First-principles data

## Al5N2PAs2 (R3m, #160), R3m site ordering, fraction of unlike pairs = 30%
MACE-MPA-0 (machine-learned potential) results
V/N: 17.1 A^3/atom

## InGaAl8As4P6 (Pm, #6), +1.5% biaxial strain parallel to (001)
r2SCAN50 results
calculated bandgap: 4.24 eV

## Sc2GeO4 (Fd-3m, #227), at 12 GPa
hybrid DFT (HSE06) results
lattice parameter a: 8.818 Å
volumetric mass density: 4.389 g/cm3
mean nearest-neighbor separation: 2.094 Å
d_min(Sc–first shell): 2.089 Å
longest Sc–X distance (X = first-shell neighbor): 2.089 Å
volume strain ε_V: -6.992 %

## C5FeO5 (C2/c), +2% biaxial strain in the (001) plane
r2SCAN+rVV10 results
electron band mass: 3.73 mₑ

## Au6Al (R-3, #148)
DFT (PBEsol) results
remark: doubtful
refractive index n (λ = 589 nm): 1.036

## AuScO2 (R-3m, #166)
DFT (PBEsol) results
calculated direct band gap: 1.795 eV

## Ca3Au2Zn2Sb4 (P-3m1, #164), +2.4% biaxial strain in (0001), no Poisson relaxation
PET-MAD-S 1.6 (machine-learned potential) results
strain energy per atom: 13.60 meV atom⁻¹
mean in-plane stress σ_∥ (positive = tensile): 3.383 GPa

## HfO2 (P3_121, #152)
HSEsol results
calculated bandgap: 6.01 eV
measured: HfO2 (monoclinic, P21/c): band gap = 5.8 eV

## davemaoite (CaSiO3) (Pm-3m, #221), -3% uniaxial strain parallel to [001]
TASK results
remark: doubtful
harmonic average of the effective mass of holes over crystal directions: 0.907 mₑ

## ZrPt2In (Fm-3m, #225)
r2SCAN+SOC results
N(E) within ~0.4 eV of E_F: 0.541 states/eV per atom

## HfTaC2 (R-3m, #166)
SCAN results
N(E) within ~0.2 eV of E_F: 0.271 states/eV per atom
mean Fermi velocity ⟨v_F⟩: 7.741 10⁵ m/s

## YbIn (Pm-3m, #221)
DFT (r2SCAN) results
N(E) within ~0.2 eV of E_F: 1.943 states/eV per atom

## PdAu2Al4 (R-3m, #166)
DFT (PBEsol) results
V/N: 17.7 A^3/atom

## Ni2CrSe4 (P-42m)
r2SCAN+rVV10 results
V/N: 21.1 A^3/atom

## CdZnSe2 (P4/mmm, #123)
N12 results
elastic tensor component C13: 47.37 GPa
elastic tensor component C33: 105.1 GPa
elastic tensor component C44: 29.32 GPa
Voigt-Reuss-Hill Poisson ratio ν_VRH: 0.311
polycrystalline longitudinal sound velocity: 3.968 km/s
polycrystalline shear wave velocity: 2.079 km/s

## C14H8Fe2N6O4S4 (P-1, #2), at 6 GPa
HSE06+D3 results
lattice parameter a: 7.304 Å
unit-cell parameter b: 7.948 Å
c-axis length: 8.010 Å
volumetric mass density: 2.399 g/cm3
mean nearest-neighbor separation: 1.255 Å
d_min(Fe–first shell): 1.733 Å
measured: C14H8Fe2N6O4S4 (P-1): a = 7.395, b = 8.274, c = 9.153 Å (single crystal, 273 K, single-crystal X-ray diffraction, on the paper's own axes)

## Cd4HgZnTe6 (P3m1, #156), +1% uniaxial strain parallel to [0001]
hybrid DFT (HSE06) results
mean ε_trans: -0.271 %

## Pb2ZrTiO6 (Pmm2), +1.5% biaxial strain in the (001) plane, other dimensions held
DFT (LDA) results
remark: doubtful
harmonic average of the effective mass of holes over crystal directions: 0.535 mₑ

## YB6 (Pm-3m)
mBEEF results
N(E) within ~0.2 eV of E_F: 0.117 states/eV per atom

## CdGd3O (R-3m, #166), -1% uniaxial strain parallel to [0001]
HISS results
magnetic moment per atom: 0.00 μB per atom

## CsRbZn2SbP (P-3m1)
hybrid DFT (HSE06) results
calculated direct band gap: 0.434 eV

## Mg2Sc2Li (I4/mmm, #139)
SevenNet-0 (machine-learned potential) results
remark: doubtful: it relaxed to a cell whose proportions differ from the given one's by over 8%
V/N: 22.2 A^3/atom

## Cd2LaRh (Cmcm, #63)
PET-MAD-S 1.6 (machine-learned potential) results
remark: without LO-TO splitting
top zone-centre optical mode: 155 cm⁻¹

## Ta2CrFeRu2 (C2/m, #12)
MS-B86bl results
remark: doubtful
magnetic moment per atom: 0.24 μB per atom